Calculated properties

[OFR2] PbHg2SeTe2 in Cm: calculated bandgap = 0.66 eV
[hybrid DFT (HSE06)] Sr3V2O8 in C2: calculated bandgap = 5.23 eV [measured: Sr3V2O8 (R-3m): band gap = 3.75 eV (powder, UV-vis diffuse reflectance)]